Simulation summary

crystal; symmetry; case; method; remark; result; measured
ordered SrTe₀.₂₅S₀.₇₅; R3̄m, No. 166; -; DFT-HSE06; -; computed minimum direct band gap 2.90 eV; -
Mo3B2Se9; P-62m; -; r2SCAN+D4; -; net magnetic moment μ 0.00 Bohr magnetons per atom; -
LiBeH₂; P4/mmm, No. 123; -; DFT-r2SCAN; -; volume 7.0 A^3/atom; -
MgZn2BeTe4; Pmn21; -; r2SCAN+rVV10; -; net magnetic moment μ 0.00 Bohr magnetons per atom; -
Sc₂AlSi; Fm3̄m, No. 225; -; DFT-PBE; -; "D_calc 3.22 g/cm³; ΔE vs. competing phases 270 meV per atom; atomization energy per atom 4.46 eV per atom; electronic DOS g(E_F) 0.75 per eV per atom"; -
K₃Cu₃Sb₂; R3̄m, No. 166; temperature: 300, doping: 20; a constant relaxation time in r2SCAN with spin-orbit coupling; -; "Seebeck coefficient at 300 K and an electron concentration of 10²⁰ cm⁻³ in the constant relaxation time approximation -146 μV K⁻¹; S (p-type, 10²⁰ cm⁻³, 300 K, constant τ) 286 μV K⁻¹"; -
V2O3; P21/m; -; r2SCAN+U; -; volume 13.2 A^3/atom; V2O3 (R-3c): volume = 9.86 Å³/atom (diffraction)
SmAu₂Ge₂; P4/nmm, No. 129; -; DFT-r2SCAN; 4f moments left out; net magnetic moment μ 0.00 Bohr magnetons per atom; -
BaSrZr2O6; I-42m; -; DFT-r2SCAN; -; net magnetic moment μ 0.00 Bohr magnetons per atom; -
Si₂N₃H₃F₂; Fdd2, No. 43; -; DFT-r2SCAN; -; computed bandgap energy 5.21 eV; -
Ba₃AsI₃; P2₁/m, No. 11; -; DFT-r2SCAN; -; "D_calc 4.34 g/cm³; ΔE vs. competing phases 13 meV per atom; atomization energy per atom 3.71 eV per atom"; -
Lu₂MgZr₄O₁₂; P1, No. 1; -; DFT-r2SCAN; -; computed minimum direct band gap 4.50 eV; -
orthorhombic CsPbBr3; Pnma; -; DFT-r2SCAN; -; computed minimum direct band gap 2.41 eV; -
CaNiSi₃; I4mm, No. 107; -; DFT-r2SCAN; -; "D_calc 3.82 g/cm³; ΔE vs. competing phases 13 meV per atom; atomization energy per atom 4.64 eV per atom; electronic DOS g(E_F) 0.27 per eV per atom"; -
Li7Sn3Te3I7; P4/mmm; -; r2SCAN+rVV10; -; volume 29.0 A^3/atom; -
TlGaS₂ (thallium gallium disulfide); I4̄m2, No. 119; -; HSEsol; -; volume 22.5 A^3/atom; -
Li₈Sb₂O₈(O₂); P1̄, No. 2; -; DFT-r2SCAN; -; heat of formation -1.87 eV per atom; -
Y₄CAsS₂; I4/mmm, No. 139; -; DFT-r2SCAN; -; K_0 97 GPa; -
Eu₂(BO₃)Br; P3̄m1, No. 164; -; DFT-PBE; -; heat of formation -2.65 eV per atom; -
Ti₇Fe₉Si₂; R3̄m, No. 166; -; DFT-r2SCAN; -; heat of formation -0.35 eV per atom; -
Sc₂Te₃ (scandium(III) telluride); Fddd, No. 70; -; r2SCAN+rVV10; -; "D_calc 5.28 g/cm³; ΔE vs. competing phases -50 meV per atom; atomization energy per atom 4.63 eV per atom"; "Sc2Te3 (hexagonal): density = 5.29 g/cm³ (298 K); Sc2Te3 (phase not stated): cohesive energy = 4.38 eV per atom (heats of formation)"
Na5CoO4; C2; -; DFT-r2SCAN; -; "maximum local moment m_max 2.68 μB; μ_0M_s 0.00 T; energy gain of the FM state over the most stable alternative spin configuration -1 meV per magnetic atom"; -
CdGaS2Cl; P3m1; -; vdW-DF-cx; -; computed minimum direct band gap 1.03 eV; -
Cs₄Au₃I₁₃; Im3̄, No. 204; -; DFT-PBEsol; -; computed bandgap energy 0.29 eV; -
I₂O₅ (iodine pentoxide); P2₁/c, No. 14; -; diffusion Monte Carlo on cohesion (with LDA's fixed nodes); -; atomisation energy per atom calculated with diffusion QMC 2.34 eV per atom; -
Co(OH)₃; P2₁2₁2₁, No. 19; -; r2SCAN+U+rVV10; -; heat of formation -1.13 eV per atom; Co(OH)3 (phase not stated): formation enthalpy = -171.3 kcal/mol (298 K, precipitated)
Cs₂Tl₄SbF₉; P1, No. 1; -; r2SCAN+rVV10; -; computed bandgap energy 3.41 eV; -
RbPrSe2; P63/mmc; -; DFT-PBE; -; heat of formation -1.73 eV per atom; -
Zr5Ta3N4; P4/mmm; -; DFT-r2SCAN; -; volume 14.8 A^3/atom; -
Cs₂Nb₃Tc₃Se₆; P6̄, No. 174; -; r2SCAN+rVV10; -; volume 25.6 A^3/atom; -
MnVO4; I41md; transition: Curie; r2SCAN+U fit to orders; -; "spin-wave bandwidth (total-energy mapping method) 249 meV; D_sw (energy-mapping method) 108 meV Å²"; -
Rb₂MoSCl₄; C2/m, No. 12; -; r2SCAN+U+rVV10; -; "D_calc 3.32 g/cm³; ΔE vs. competing phases 109 meV per atom"; -